First-principles data

formula & space group & system & method & remark & top zone-centre optical mode [cm⁻¹] & experiment \\
\hline
ordered Rb₀.₅K₀.₅O & No. 15 & - & DFT (r2SCAN) & without LO-TO splitting & 834 & - \\
1T-tantalum(IV) sulfide & No. 164 & +3.6% axial strain in the [112̄0] direction & HSE06+D3(BJ) & without LO-TO splitting & 394 & unstrained TaS2 (2H, P63/mmc): highest zone-centre phonon 404 cm⁻¹ (single crystal, 300 K, Raman spectroscopy) \\
ordered In₀.₈Ga₀.₂N & No. 82 & - & PET-MAD-S 1.6 (machine-learned potential) & without LO-TO splitting & 614 & - \\
In2PbGeTe2 & Cm & +1% biaxial strain in the (001) plane & r2SCAN+rVV10 & without LO-TO splitting & 226 & - \\
MgLaNi2P2 & P-3m1 & - & hybrid DFT (HSE06) & without LO-TO splitting & 321 & - \\
Ag₂SnPbBr₆ & No. 8 & (001)-plane biaxial strain: -1% & DFT (PBEsol) & without LO-TO splitting & 159 & - \\
SrPtO₃ & No. 63 & - & DFT (LDA) & without LO-TO splitting & 654 & - \\
Zr2InAl & P4/mmm & +0.5% biaxial strain in the (100) plane & PET-MAD-S 1.6 (machine-learned potential) & without LO-TO splitting & 306 & - \\
HfTi₂Zn & No. 123 & - & DFT (PBEsol) & without LO-TO splitting & 236 & - \\
NiSn₄ & No. 139 & (001)-plane biaxial strain: +2.4% & hybrid DFT (HSE06) & without LO-TO splitting & 161 & - \\
V₄FeW₃ & No. 229 & sheared by +5.4% between the [110] and [001] axes & PET-OMAD-S (machine-learned potential) & without LO-TO splitting & 317 & - \\
HfVSe₂Te₂ & No. 10 & using the HfZrSe₂Te₂ cell parameters & rVV10 & without LO-TO splitting & 202 & - \\